DFT results

Q: What does HSE06@PBE give for orthorhombic ordered Cd₀.₈Hg₀.₂Se in Imm2 (keeping the Cd₄HgS₅ lattice)?
A: The calculated VBM–CBM gap is 1.33 eV.

Q: What does DFT (LDA) give for tetragonal Sc₂InN₃ in I4/mmm?
A: The calculated VBM–CBM gap is 0.36 eV.

Q: What does PBE+D3 give for InGaTe2 in R3m (remark: doubtful: the gap is so narrow that the bands may be crossed or inverted)?
A: The calculated VBM–CBM gap is 0.07 eV.

Q: What does DFT-PBEsol give for Zr2Ti2NbN5 in Immm?
A: The calculated VBM–CBM gap is 0.00 eV.

Q: What does PBE+D3(BJ) give for ScIn2P2As in P-6m2 (at 4.5 GPa)?
A: The calculated VBM–CBM gap is 0.00 eV.

Q: What does MS2 give for trigonal ordered Hg₀.₅Zn₀.₅Se in P3m1 (remark: doubtful: the gap is so narrow that the bands may be crossed or inverted)?
A: The calculated VBM–CBM gap is 0.13 eV.

Measurements on In0.5Ga0.5N (alloy, wurtzite, P63mc) find a band gap of 1.75 eV (film, 295 K, optical absorption).
Task: estimate the HSE06@PBE result for trigonal ordered In₀.₅Ga₀.₅N in P3m1 (under biaxial strain of -1% in the (101̄0) plane).
Answer: calculated VBM–CBM gap 1.39 eV

In the lab, YNbO4 (C2/c) shows an optical gap of 4.4 eV (at an unstated temperature, from Tauc plots of transmittance, on a single crystal).
Q: What does GW (G0W0@PBE) give for tetragonal yttrium niobate in P4̄m2?
A: The calculated VBM–CBM gap is 2.85 eV.

Task: estimate the hybrid DFT (HSE06) result for trigonal ScInYN₃ in P3̄m1.
Answer: calculated VBM–CBM gap 1.61 eV

Experiment gives unstrained BN (hexagonal, P63/mmc) a band gap of 6.4 eV (approximate).
Task: estimate the r2SCAN+rVV10 result for BN in P63/mmc (+1% biaxial strain in the (0001) plane).
Answer: calculated VBM–CBM gap 4.03 eV

Experiment gives unstrained AlN (zinc blende, F-43m) a band gap of 5.34 eV (indirect).
Q: What does hybrid DFT (HSE06) give for zinc-blende aluminum nitride (keeping the GaN lattice)?
A: The calculated VBM–CBM gap is 4.51 eV.

Experiment gives MgSnN2 (alloy, Fm-3m) a band gap of 2.3 eV.
Q: What does HSE06@PBE give for MgSnN2 in I-42d?
A: The calculated VBM–CBM gap is 1.97 eV.

Task: estimate the DFT (LDA) result for an isolated sheet of Pt₃SSe₅.
Answer: calculated VBM–CBM gap 1.38 eV

Task: estimate the r2SCAN+rVV10 result for Sr2RuSnO6 in P4/mmm (at 5 GPa).
Answer: calculated VBM–CBM gap 0.00 eV

Task: estimate the DFT-PBEsol result for tetragonal Ba₂HfZrO₆ in P4/mmm (+4.5% [100] uniaxial strain, lateral dimensions fixed).
Answer: calculated VBM–CBM gap 2.88 eV

Q: What does DFT-PBE give for trigonal Al₃P₂As in P3m1 (uniaxial strain ε = -0.75% along [0001])?
A: The calculated VBM–CBM gap is 1.40 eV.

Task: estimate the TPSS result for trigonal Al₃As₂P in P3m1.
Answer: calculated VBM–CBM gap 1.44 eV

Task: estimate the rev-vdW-DF2 result for trigonal CSi₇ in P3m1.
Answer: calculated VBM–CBM gap 0.00 eV

Task: estimate the optB88-vdW result for ScTaV2Re2 in Imm2.
Answer: calculated VBM–CBM gap 0.00 eV

Task: estimate the HSE06@PBE result for monoclinic HfGeSi₂O₈ in P2/m.
Answer: calculated VBM–CBM gap 3.84 eV

As measured, RuSi (P213) has a band gap of 0.31 eV (activated resistivity).
Q: What does rSCAN give for FeSi-type ruthenium monosilicide?
A: The calculated VBM–CBM gap is 0.28 eV.

Task: estimate the DFT-PBEsol result for rhombohedral Fe₃SeO₆ in R3 (keeping the Fe₃SO₆ lattice).
Answer: calculated VBM–CBM gap 0.00 eV

Q: What does MS2 give for tetragonal AgNiCu₂ in P4mm?
A: The calculated VBM–CBM gap is 0.00 eV.

Task: estimate the DFT-PBE result for trigonal Ga₃PAsSb in P3m1.
Answer: calculated VBM–CBM gap 0.00 eV